| compound | symmetry | case | method | remark | result | lab value |
|---|---|---|---|---|---|---|
| ordered Cd1.5Mg0.5SnO4 | Pm | +1% biaxial strain in the (100) plane | PW91 | - | effective mass of electrons 0.17 m0 | - |
| ordered W0.5Mo0.5Se2 | - | sheet | GGA-PBE | - | electron affinity (EA) 3.76 eV | - |
| AgCoRu2 | Pmmm | - | GGA-PBEsol | doubtful: it includes the strain energy of another functional's geometry | formation energy per atom 0.49 eV per atom | - |
| TiAl3 | Pmm2 | - | EAM (force field) | - | Hill shear modulus 42.60 GPa; polycrystalline Young's modulus (Hill) 112.8 GPa; ΔE (vs. I4/mmm phase) 50.99 meV/atom; Poisson's ratio νH in the Hill approximation 0.324; longitudinal wave velocity of the polycrystalline aggregate 7.155 km s⁻¹; transverse sound velocity vt of the polycrystalline aggregate 3.653 km s⁻¹ | TiAl3 (tI8, I4/mmm): shear modulus = 93 GPa (polycrystal, average of single-crystal constants), Young's modulus = 215.7 GPa (polycrystal, average of single-crystal constants); TiAl3 (I4/mmm): Poisson's ratio = 0.16 (single crystal) |
| SnF2 | P41212 | +0.8% uniaxial strain along [100] | GGA-PBE | - | theoretical lowest direct bandgap 3.884 eV | - |
| SnZrHfO6 | P3m1 | - | LDA | - | effective mass of electrons 0.67 m0 | - |
| PtCs2Br3F3 | Fmm2 | - | GGA-PBEsol | doubtful | effective mass of electrons 0.80 m0 | - |
| Ga3PAs2 | P3m1 | - | GGA-PBE | - | formation energy per atom -0.36 eV per atom | - |
| C15 Mg2Th | - | - | GGA-PBEsol | - | density ρ 6.155 g/cc; ⟨dNN⟩ 3.163 Å; unit-cell parameter a 8.461 Å; avg. NN distance at the Mg site (6 neighbors) 2.991 Å | a = 8.553 Å (MgCu2 type) |
| Pd2HgCoO4 | C2/m | - | LDA | - | unit-cell parameter a 11.81 Å; lattice parameter b 2.805 Å; unit cell dimension c 5.966 Å; density ρ 9.031 g/cc; ⟨dNN⟩ 1.921 Å; β (conventional cell) 93.42 ° | - |
| SiC | Imm2 | - | GFN1-xTB (tight binding) | - | lowest Γ-point phonon frequency excluding acoustic modes (imaginary reported as negative) 294.1 1/cm | - |
| Ga3Mg3K2 | R3m | - | PET-MAD-S 1.6 (machine-learned potential) | - | volume 23.3 Å3/atom | - |
| Mn2CdSiO6 | P-3m1 | - | LDA | not the ground state | maximum atom-resolved spin moment 3.809 μ_B | - |
| Au3K3Sb2 | R-3m | +0.75% uniaxial strain along [0001] | PET-OMat-S (machine-learned potential) | - | volume 31.9 Å3/atom | unstrained Au3K3Sb2 (R-3m): volume = 29.83 Å³/atom (diffraction) |
| Sc2GeSnO7 | Cm | - | GGA-PBEsol | - | theoretical electronic band gap 3.49 eV | - |
| Ni3Sn2Sb2 | C2/m | +0.5% uniaxial strain along [001] | GGA-PBE | - | volume 18.7 Å3/atom | - |
| ringwoodite (dimagnesium silicate) | - | - | PBE+U | - | volume 9.8 Å3/atom | volume = 9.36 Å³/atom (diffraction) |
| GaZn2AgO4 | P2/m | +1.2% uniaxial strain along [001] | PET-OMat-S (machine-learned potential) | - | volume 11.8 Å3/atom | - |
| Cd2SbTaAs4 | Pmm2 | - | PET-OMAD-S+D3(BJ) (machine-learned potential) | - | volume 26.5 Å3/atom | - |
| SnPbSSe | Pmm2 | +2.4% shear strain between [100] and [010] | GGA-PBE | - | strain energy 0.833 meV/atom; shear stress σs 0.400 GPa | - |
| PtHfS4 | P2/m | +2% biaxial strain in the (100) plane, other dimensions held | PET-MAD-S 1.6+D3(BJ) (machine-learned potential) | - | strain energy 7.613 meV/atom; mean in-plane stress σ∥ (positive = tensile) 2.869 GPa | - |
| B2 MnV | - | +5.4% shear strain between [001] and [110] | WC | - | Fermi-surface average of vF 4.913 10⁵ m/s; strain energy 10.58 meV/atom; shear stress σs 5.280 GPa | - |
| AgCaAs | P-62m | +1.6% biaxial strain in the (0001) plane | GGA-PBE | - | unit-cell parameter a 7.372 Å; unit cell dimension c 4.261 Å; density ρ 5.537 g/cc; ⟨dNN⟩ 2.880 Å; minimum first-shell coordination distance d_min of Ag 2.802 Å; first-shell Ag bond distance (max.) 3.396 Å | unstrained AgCaAs (hexagonal P-62m): a = 7.204, c = 4.27 Å (powder XRD) |
| Cs2HgBiF6 | Fm-3m | - | GGA-PBEsol | - | density ρ 5.990 g/cc; ⟨dNN⟩ 2.501 Å; unit-cell parameter a 9.566 Å; avg. NN distance at the Cs site (12 neighbors) 3.385 Å | - |